Task: estimate the r²SCAN result for BeCu₂GeS₄ (Ama2, #40).
Answer: volume 17.3 Å³ per atom

Task: estimate the LDA result for C₂₀Cl₁₄N₄ (P-1, #2) (at 3 GPa).
Answer: volume 13.8 Å³ per atom

Task: estimate the GGA-PBEsol result for CsCl-type CdTe.
Answer: volume 25.2 Å³ per atom
When CdTe (F-43m) is measured, the volume is 34.01 Å³/atom (diffraction).

Q: What does r²SCAN give for Hf₃ZrSi₂Te₂ (P3m1, #156)?
A: The volume is 21.7 Å³ per atom.

Q: What does r²SCAN give for Ca₂BiTaO₆ (Amm2, #38)?
A: The volume is 21.2 Å³ per atom.

Q: What does optB88-vdW give for Al3AsSeS2 (Cm)?
A: The volume is 21.7 Å³ per atom.

Q: What does r²SCAN give for BiNbO4 (Cmcm)?
A: The volume is 17.5 Å³ per atom.
Measurements on BiNbO4 (P-1) find a volume of 13.55 Å³/atom (diffraction).

Task: estimate the HSE result for K₂PbCl₄ (C2/m, #12) ((001) in-plane biaxial strain of +0.8%).
Answer: volume 32.7 Å³ per atom

Q: What does r²SCAN give for CoAg₂Sn₄ (C2/m, #12)?
A: The volume is 21.2 Å³ per atom.

Q: What does MEAM (force field) give for Fe₅CoNi (Cm, #8)?
A: The volume is 11.6 Å³ per atom.

Task: estimate the WC result for CrB-type NbB ((001) in-plane biaxial strain of +2.25%).
Answer: volume 11.7 Å³ per atom
In experiments on unstrained NbB (Cmcm), the volume is 11.39 Å³/atom (diffraction).

Task: estimate the HSE result for HgZn₃S₂Se₂ (Pmm2, #25).
Answer: volume 22.9 Å³ per atom

Task: estimate the PET-OMat-S (machine-learned potential) result for V₄NbGa₃ (I4/mmm, #139).
Answer: volume 14.7 Å³ per atom

Task: estimate the r²SCAN result for Nb2O5 (C2/m) (remark: doubtful: a label or description may not fit the structure that was computed).
Answer: volume 17.2 Å³ per atom
As measured, Nb2O5 (C2/c) has a volume of 11.91 Å³/atom (diffraction).

Task: estimate the r2SCAN+D3(BJ) result for TaW₃S₄Te₄ (Pm, #6).
Answer: volume 22.2 Å³ per atom

Task: estimate the rVV10 result for C₂H₆Hg (P2₁/c, #14).
Answer: volume 10.7 Å³ per atom

Q: What does GGA-PBEsol give for Al4SiC4 (P63mc)?
A: The volume is 11.2 Å³ per atom.
In experiments on it, the volume is 11.20 Å³/atom (298 K, diffraction).

Q: What does MACE-MPA-0 (machine-learned potential) give for β-HgS (F-43m, #216)?
A: The volume is 27.1 Å³ per atom.
As measured, HgS (F-43m) has a volume of 25.05 Å³/atom (diffraction).

Task: estimate the GGA-PBEsol result for ScFe₄Ga (F-43m, #216) (parallel spin alignment).
Answer: volume 12.6 Å³ per atom

Task: estimate the GGA-PBEsol result for ScIn2Se4 (Imma).
Answer: volume 26.4 Å³ per atom

Q: What does MACE-MPA-0 (machine-learned potential) give for ZnGeSe₃ (R-3, #148)?
A: The volume is 25.1 Å³ per atom.

Q: What does HSE give for Zn6Hg2S6TeSe (Imm2) (+1.6% biaxial strain in the (001) plane)?
A: The volume is 23.1 Å³ per atom.

Task: estimate the HSE12 result for Ti₂ZrRuN₄ (P-6m2, #187) (at 3 GPa).
Answer: volume 10.2 Å³ per atom

Task: estimate the SevenNet-l3i5+D3(BJ) (machine-learned potential) result for GaCl₃ (P-1, #2).
Answer: volume 29.1 Å³ per atom
Measurements on GaCl3 (C2/m) find a volume of 29.31 Å³/atom (diffraction).